Computed values

Compound & Symmetry & System & Theory & Remark & Result & experiment \\
\hline
cubic Zn3SnO & Pm-3m & - & DFT-HSE06 & - & V/N 15.9 Å^3/atom & - \\
monoclinic Mg4ZnCdS6 & C2/m & - & DFT-PBEsol & - & static dielectric constant 23.8 & - \\
hexagonal LaPdPb & P63mc & - & DFT-PBEsol & - & near-Fermi-level density of states (DOS, window half-width ≈ 0.2 eV) 0.596 states/eV per atom & - \\
monoclinic GePbCSn & Cc & pressurized to 5 GPa & PET-OMAD-S (machine-learned potential) & - & V/N 21.3 Å^3/atom & - \\
tetragonal Hf2Ge & I4/mcm & -3% (001) biaxial strain, out-of-plane dimension fixed & HISS & - & near-Fermi-level density of states (DOS, window half-width ≈ 0.2 eV) 0.324 states/eV per atom; total energy per atom referenced to zero strain 40.66 meV per atom; mean in-plane stress σ∥ (positive = tensile) -11.98 GPa & - \\
monoclinic Ba2CaSnSe2S2 & P2/m & - & WC & - & calculated electronic band gap 1.48 eV & - \\
hexagonal ZnSc4C2S & P-6m2 & - & DFT-r2SCAN & - & E_f -1.02 eV atom⁻¹ & - \\
Ga2Al2P3Sb & C2 & - & SG4 & doubtful & electron band mass 0.27 m_0 & - \\
InGa5Sb3As3 & P3m1 & - & PET-MAD-S 1.6 (machine-learned potential) & without LO-TO splitting & maximum zone-center phonon frequency (no LO-TO splitting) 261 cm⁻¹ & - \\
monoclinic Be2Zn2TeS3 & Pm & - & SevenNet-l3i5+D3(BJ) (machine-learned potential) & - & polycrystalline shear modulus in the Voigt-Reuss-Hill approximation 33.67 GPa; E_Hill 87.15 GPa; largest normal-mode wavenumber at the simulation cell's Brillouin-zone center 521.4 cm⁻¹; excess enthalpy over a mechanical mixture of Pmn21 BeZnTe2 and Pmn21 BeZnS2 57.15 meV per atom; Poisson's ratio (Voigt–Reuss–Hill average) 0.294; longitudinal acoustic velocity (polycrystalline average) 5.268 km s⁻¹ & - \\
rhombohedral In2O3 & R3m & - & DFT-r2SCAN & without LO-TO splitting & maximum zone-center phonon frequency (no LO-TO splitting) 612 cm⁻¹ & In2O3 (cubic bixbyite, Ia-3): highest zone-centre phonon = 636.2 cm⁻¹ (single crystal, 10 K, Raman spectroscopy) \\
Au3Pd2In & P-6m2 & - & MS-PBEl & - & V/N 17.0 Å^3/atom & - \\